DFT results

## Co₇GeF₁₆ in Pm
r2SCAN+U results
calculated E_gap: 3.17 eV

## Y₃BiO₆ in Ia-3
HSE06 with spin-orbit coupling results
calculated E_gap: 3.24 eV

## TlAgSi₂O₆ in C2/c
HSE06 results
calculated E_gap: 2.40 eV

## MoPt in P4/nmm, spin-restricted
r²SCAN results
calculated E_gap: 0.00 eV

## BaTa2O6 in Fm-3m
HSE06 results
calculated E_gap: 3.45 eV
measured: BaTa2O6 (orthorhombic): band gap = 4.1 eV

## TiSnSeS₂ in Pnma
HSE06 results
calculated E_gap: 0.55 eV

## Na₂Ti₂O₅ in Ima2
HSE06 results
calculated E_gap: 3.99 eV

## Bi2ZnTiMoO9 in Cm
HSE06 results
calculated E_gap: 2.67 eV

## Zr₃₆BeAl₁₇C₁₈ in P-6m2
r²SCAN results
calculated E_gap: 0.00 eV

## AlSiCN in P3m1
DD-r2SCANH results
calculated E_gap: 4.70 eV

## chalcopyrite BeSiN₂
HSE06 results
calculated E_gap: 4.88 eV

## AgSbO₃ in Fd-3m
HSE06 results
calculated E_gap: 2.07 eV
measured: optical gap = 2.3 eV (at room temperature, by spectroscopic ellipsometry, on a polished pressed pellet)

## Hg₂OCl₂ in P-1
r2SCAN+D4 results
calculated E_gap: 1.81 eV

## Li₂CdGeO₄ in Pc
HSE06 results
calculated E_gap: 4.19 eV

## BeZn₂Si₃As₆ in I-42d
HSE06 results
calculated E_gap: 1.71 eV

## Zr3ZnO in Cmcm
r²SCAN results
calculated E_gap: 0.00 eV